Benchmark for Ce6Si4S17 (P-1)

Band gap: calculated: revPBE 0.12 eV; LDA 0.00 eV; r²SCAN+rVV10 0.60 eV; r2SCAN 0.58 eV; PBEsol 0.00 eV; BLYP 0.13 eV; r²SCAN+U, with Ce³⁺ and U = 5 eV, on the r²SCAN structure 2.89 eV; PBE 0.12 eV; HISS, on the r²SCAN structure 4.05 eV; PBE0, on the r²SCAN structure 4.31 eV; B3LYP, on the r²SCAN structure 3.82 eV; r²SCAN+D4 0.57 eV; HSE06, on the r²SCAN structure 3.58 eV; HSE06 3.60 eV | expt.: 2.56 eV (triclinic)
Volume: calculated: PBEsol 22.61 Å³/atom; LDA 21.68 Å³/atom; RPBE 25.14 Å³/atom; PBE+D3 22.78 Å³/atom; BLYP 25.75 Å³/atom; r²SCAN+D4 23.48 Å³/atom; r²SCAN+D3 23.33 Å³/atom; PBE 24 Å³/atom; r²SCAN+rVV10 23.39 Å³/atom; revPBE 24.82 Å³/atom; revPBE+D3 22.39 Å³/atom; r2SCAN 23.84 Å³/atom | expt.: 23.41 Å³/atom (diffraction)
Density: calculated: r2SCAN 3.86 g/cm³ | expt.: 3.934 g/cm³ (triclinic, X-ray density)